Calculated properties

| crystal | space group | case | measured | method | result |
|---|---|---|---|---|---|
| L12 LaPd3 | Pm-3m | - | - | r2SCAN meta-GGA | formation energy -0.8 eV per atom |
| Si: the Si(001) surface with 4 O and 1 H added, structure 0ab380 | - | - | - | Our DFT code (PBEsol) | energy from the start 1.17 eV |
| cubic Na3B7O12 | No. 220 | - | - | r²SCAN+U ΔSCF, scaled to measurement | estimated energy of Eu²⁺'s lowest 4f-5d absorption 2.82 eV |
| CN\|Si1Ge2Si1\|H at +0.5% strain with 4×10¹² electrons per cm² | - | - | - | VASP (PBE, rigid bands) | gate voltage -2.70 V; capacitance-equivalent thickness 1.95 nm |
| cubic BeIr(3 1 0) slab | No. 221 | - | - | DFT (PBE) | work function 4.7 eV |
| trigonal Sc2CF2 | No. 164 | - | - | r2SCAN meta-GGA | density 3.70 g/cm³; energy above competing phases -63 meV/atom; cohesive energy 6.17 eV/atom |
| monoclinic SnRb2O2 | No. 14 | - | - | r²SCAN+rVV10 | formation energy -1.5 eV per atom |
| PrPt | Pnma | - | PrPt (Cmcm): formation enthalpy = -206.9 kJ/mol (298 K, high temperature calorimetry) | r2SCAN meta-GGA | formation energy -1.2 eV per atom |
| monoclinic ScCuSe2 | No. 12 | - | - | r2SCAN meta-GGA | magnetic moment 0.0 μB per atom |
| cubic PdSc3O(1 1 0) slab | No. 221 | - | - | r2SCAN meta-GGA | work function 2.9 eV |
| cubic scandium trihydride(1 1 1) slab | No. 225 | another cut | - | r²SCAN+rVV10 | surface energy 0.7 J/m² |
| rhombohedral cadmium(II) chloride | No. 166 | - | - | a fit to the RPA's screening (on r²SCAN's bands) | inverse range of the screening 1.31 Å⁻¹ |
| GaAs with an InAs content of 50% and mercury doping of 10^20.1 cm⁻³, for a growth temperature of 900 °C and an anion share of 0.75 | - | - | - | VASP (PBEsol) | log10 of the holes per cm³ 20.10; supersaturation 0.240 eV |
| hexagonal Cu4SrCsSi2(0001) slab | No. 194 | - | - | r²SCAN+rVV10 | work function 1.9 eV |
| hexagonal ScRa3Po2S3(10-11) slab | No. 193 | - | - | r²SCAN+rVV10 | surface energy 0.6 J/m² |
| MgTeO4 | Cmmm | - | - | HSE06 with spin-orbit coupling | computed band gap 2.8 eV |
| tetragonal SnFeBa2O6 | No. 139 | - | - | r²SCAN+U | magnetic moment 0.4 μB per atom |
| triclinic RhAsF8 | No. 2 | - | - | r²SCAN+rVV10 | volume 13 Å³ per atom |
| ScGeSbO6 | P312 | - | - | r2SCAN meta-GGA | formation energy -2.3 eV per atom |
| BiBr3 | C2/m | - | BiBr3 (P21/c): formation enthalpy = -276 kJ/mol (at 298 K) | r²SCAN+rVV10 | formation energy -0.8 eV per atom |
| monoclinic Na5N3Cl4 | No. 12 | - | - | DD-RSH-CAM | computed excess of the least direct gap over the band gap by DD-RSH-CAM 0.46 eV |
| KBaScGe2O7 | Cc | - | - | r2SCAN meta-GGA | magnetic moment 0.0 μB per atom |
| hexagonal Rh7Ac3Li2 | No. 194 | - | - | r2SCAN meta-GGA | magnetic moment 0.0 μB per atom |
| ThRh2Si2 | I4/mmm | (001) surface | - | r2SCAN meta-GGA | surface energy 1.8 J/m² |